We ran DFT (PBE) on aluminum at the germanium position in phenacite-type germanium(IV) nitride (1 in 12) and found that its unit-cell parameter a is 8.170 Å, its lattice parameter c is 3.117 Å, its average bond length at the dopant site (4 nearest neighbors) is 1.866 Å and its relative change in volume per atom is 0.268 %. We ran rVV10 on a sheet of ordered InSe₀.₅S₀.₅ (space group R3m, #160) (1 layer) and found that its cleavage energy is 0.32 J/m2. We ran PBE+D3(BJ) on a (110)-oriented surface of CaHF (calcium hydride fluoride) (space group F4̄3m, #216) (11.5 Å film) and found that its E_surf is 0.77 J/m2. We ran HSE06@PBE on a (100)-oriented Mg₃SSe₂ surface (space group I4̄m2, #119) (6.2 Å film) and found that its calculated bandgap energy is 3.56 eV. We ran DFT (r2SCAN) on magnesium at the aluminum position (site 2 of 3) in Ga₃Al₃N₅P (space group P3m1, #156) (1 in 9) and found that its substitution energy is 0.65 eV. When carbon at the nitrogen position (next to 2 Al and 4 Ga) in Al₂GaN₃ (space group I4/mmm, #139) (1 in 15) is calculated with HSEsol, the calculated largest spacing between adjacent energy levels near the Fermi level is 3.104 eV and the calculated energy separation between the highest filled and lowest empty states is 0.000 eV. Experimentally, Al2GaN3 (alloy, P63mc) has a band gap of 4.87 eV (film, optical transmittance and reflectance). When the (10-10) surface of HfTa2C3 (space group P-3m1) (11.1 Å film) is calculated with DFT (PBE), the E_surf is 3.65 J/m2. When the (110) surface of LaPt2Si2 (space group P4/nmm) (6.4 Å film) is calculated with DFT (PBEsol), the N(E) within ~0.2 eV of EF is 0.670 states/eV per atom.